{"compound": "ZrNbSb", "space_group": "Pnma", "method": "HSEsol", "density of states within about 0.4 eV of the Fermi level [states/eV per atom]": 0.381}
{"compound": "LSO", "space_group": "P2₁/c", "system": "Ge substituting for Si (Ge_Si), sublattice concentration 1/4", "method": "HSE", "calculated widest gap near the Fermi level [eV]": 5.935, "calculated gap between filled and empty levels [eV]": 5.935, "measured": "undoped Lu2SiO5 (C2/c): optical gap 6.6 eV (8 K)"}